First-principles data

trigonal NiAg4Al5 in No. 156, biaxial ε∥ = -1%, (0001) plane | PBEsol | density of states within about 0.2 eV of the Fermi energy: 0.371 states/eV per atom | total energy per atom referenced to zero strain: 1.591 meV per atom | average of the two in-plane principal stresses (tension taken as positive): -1.616 GPa
triclinic ordered Hf0.5Ti0.5Nb0.5Ta0.5C2 in No. 2, biaxial ε∥ = -1.6%, (100) plane | PBEsol | calculated E_gap: 0.00 eV
Mg2Pd6B in Fm-3m, +3% uniaxial strain along [110] | MS-PBEl | density of states within about 0.2 eV of the Fermi energy: 0.398 states/eV per atom | total energy per atom referenced to zero strain: 5.866 meV per atom | σ (uniaxial, tension positive): 4.108 GPa
tetragonal ordered Ba0.5Sr0.5HfO3 in No. 121 | r2SCAN | V/N: 14.0 Å³ per atom
Ti4InAs3 in P63/mmc | mBEEF | density of states within about 0.4 eV of the Fermi energy: 0.657 states/eV per atom
LaPt4AuGa2 in R-3m | r2SCAN | density of states within about 0.2 eV of the Fermi energy: 0.430 states/eV per atom
tetragonal NaLuNi2F8 in No. 97 | PBE+U | V/N: 12.2 Å³ per atom
tetragonal SnCl2F in No. 139, external pressure of 4 GPa | PBEsol | electron band mass: 0.23 m₀
triclinic C18H12P4 in No. 2 | r²SCAN0 | calculated E_gap: 2.12 eV
trigonal TiRuPt2Si5 in No. 156 | r2SCAN | V/N: 15.9 Å³ per atom
rhombohedral polonium in No. 166 | PBEsol | bulk modulus B0: 49 GPa
tetragonal Rh3Ni3Ru2Al8 in No. 123, P4/mmm ordering, 67% unlike pairs | HSE03+SOC | calculated E_gap: 0.00 eV
Ta5RuGe2 in P-4m2 | optB88-vdW | density of states within about 0.2 eV of the Fermi energy: 0.434 states/eV per atom
monoclinic C4H3Cl2NS in No. 14, external pressure of 1.5 GPa | HSE06+D3(BJ) | lowest ω_opt(Γ) (< 0 if imaginary): 23.27 cm⁻¹
triclinic C6H22Br4N2Sn in No. 2 | DSH | calculated smallest valence-to-conduction band gap at the same k-point: 6.924 eV
rhombohedral ordered Hg0.4Zn0.6Se in No. 160 | HSE06 | calculated E_gap: 0.70 eV
tetragonal ordered Ta0.5Nb0.5Rh3 in No. 123, biaxial ε∥ = -4.5%, (001) plane | MS1 | calculated E_gap: 0.00 eV
rhombohedral NaSbTe2 in No. 160 | PET-OMat-S (machine-learned potential) | lowest ω_opt(Γ) (< 0 if imaginary): 69.80 cm⁻¹
hexagonal Nb3In in No. 194 | MS1 | density of states within about 0.2 eV of the Fermi energy: 1.200 states/eV per atom
orthorhombic Al2SiO5 in No. 63 | rigid-ion Morse (force field) (remark: doubtful: it relaxed to a cell whose proportions differ from the given one's by over 8%) | bulk modulus B0: 188 GPa [measured: Al2SiO5 (sillimanite, Pnma): bulk modulus = 171.4 GPa]
orthorhombic ZrCoSi3 in No. 65 | r2SCAN | mass per unit volume: 5.242 g cm⁻³ | ⟨dNN⟩: 2.311 angstrom | lattice parameter along the a axis: 3.835 angstrom | unit cell dimension b: 20.44 angstrom | cell length c: 3.788 angstrom | avg. NN distance at the Co site (5 neighbors): 2.194 angstrom
orthorhombic VRhCoNi in No. 47 | r2SCAN (remark: doubtful) | density of states within about 0.2 eV of the Fermi energy: 0.455 states/eV per atom | average Fermi velocity: 3.560 10⁵ m/s | spin polarisation of the electronic states near the Fermi level: -73.32 % | largest on-site spin moment: 1.414 μB
HgTe in F-43m | r²SCAN-L | V/N: 36.4 Å³ per atom [measured: volume = 33.50 Å³/atom (diffraction)]
Ti3Mo5 in Im-3m | PBEsol (remark: without LO-TO splitting) | maximum zone-center phonon frequency (no LO-TO splitting): 276 cm⁻¹
tetragonal GdMn2Si2 in No. 139, biaxial ε∥ = +0.8%, (001) plane | PBEsol+DMFT | largest lasting magnetic moment of any d shell in the paramagnetic regime: 1.878 μB | largest unscreened (instantaneous) d-shell local moment: 2.577 μB
NdCu2GeP in I4mm | r2SCAN | density of states within about 0.2 eV of the Fermi energy: 0.951 states/eV per atom | spin polarisation of the electronic states near the Fermi level: 82.31 % | largest on-site spin moment: 2.984 μB
tetragonal Ca3Mo2O7 in No. 139 | PBEsol | lowest ω_opt(Γ) (< 0 if imaginary): -63.22 cm⁻¹
cubic Mn3Se4 in No. 227 | SevenNet-0 (machine-learned potential) (remark: not the ground state) | G_VRH: 20.29 GPa | isotropic Young's modulus in the Voigt–Reuss–Hill (VRH) scheme: 53.63 GPa | stiffness matrix element C11: 70.02 GPa | stiffness matrix element C12: 40.26 GPa | stiffness matrix element C44: 24.97 GPa | Poisson's ratio (Voigt–Reuss–Hill average): 0.322
orthorhombic AgCuAl in No. 74 | PBEsol | density of states within about 0.2 eV of the Fermi energy: 0.216 states/eV per atom
Sr8Te3SeH8 in C2/m | PET-OMat-S (machine-learned potential) | ΔEf: -1.05 eV per atom
tetragonal Lu2NBi in No. 129 | r²SCAN+SOC | V/N: 21.7 Å³ per atom
monoclinic VCdBr4 in No. 12, parallel spins | rVV10 | largest on-site spin moment: 2.496 μB